Computed values

Calculations on LaZnAlGaSn in P4mm with r2SCAN yield an enthalpy of formation of -0.43 eV/atom.
With r2SCAN, we obtain for Cd6BeTe7 in R3m a calculated E_g (direct) of 1.267 eV.
Calculations on AcAgSO6 in P312 with PBEsol yield an enthalpy of formation of -1.44 eV/atom.
Calculations on Sc3Ag3VS8 in R-3m with PBEsol yield a calculated E_gap of 0.00 eV.
Calculations on C5H10N2O5 in C2/c (1 GPa) with HSE06+D3(BJ) yield a calculated E_g (direct) of 6.369 eV.
With PBEsol, we obtain for Cd8SeS3Te4 in C2 an atomic volume of 29.6 Å^3/atom.
Experiment gives unstrained PdS (tetragonal PdS, P42/m) a highest zone-centre phonon of 400.1 cm⁻¹ (ceramic, 10 K, Raman scattering). Calculations on palladium sulfide in P6_3/mmc (under biaxial strain of +2% in the (0001) plane, other dimensions fixed) with LDA (remark: without LO-TO splitting) yield a highest Γ-point phonon frequency of 217 cm-1.
With MACE-MPA-0+D3(BJ) (machine-learned potential), we obtain for Sr4PBiO in I4mm (remark: without LO-TO splitting) a highest Γ-point phonon frequency of 302 cm-1.
Calculations on CaNbNO2 in I4/mcm with r2SCAN (remark: doubtful) yield an average electron effective mass of 0.34 m0.
With PBEsol, we obtain for PbMgSe2 in Pmc2_1 an enthalpy of formation of -0.76 eV/atom.
Calculations on CsCl-type CoFe with MEAM (force field) yield a total energy with respect to the C2/m structure of -2.57 meV atom⁻¹.
Calculations on VW3O8 in Immm (ε_[001] = -2.4%, uniaxial) with PBEsol yield a DOS within ~0.4 eV of E_F of 0.403 states/eV per atom, a spin polarisation of the electronic states near the Fermi level of 3.41 %, a highest spin magnetic moment among all atomic sites of 0.917 Bohr magnetons, an energy difference ΔE with respect to the unstrained lattice of 11.52 meV atom⁻¹ and a stress along the uniaxial loading direction (positive for tension) of -13.82 GPa.
Calculations on CaMg in Pm-3m with SevenNet-0 (machine-learned potential) yield a longitudinal sound velocity v_l (polycrystalline) of 4.625 km/s, a S-wave velocity of the polycrystalline material of 2.402 km/s and an elastic Debye temperature θ_D of 254.2 K.
Calculations on Pb2Cd2ZnSe5 in Cm with HSE06 yield a calculated E_g (direct) of 2.055 eV.
Calculations on Sc5RhNi4 in P4/mmm with PBEsol yield a DOS within ~0.2 eV of E_F of 0.598 states/eV per atom.
Calculations on LiPd2In in Fm-3m with HSE06 yield a DOS within ~0.2 eV of E_F of 0.347 states/eV per atom and an average band velocity magnitude at E_F of 9.409 10⁵ m/s.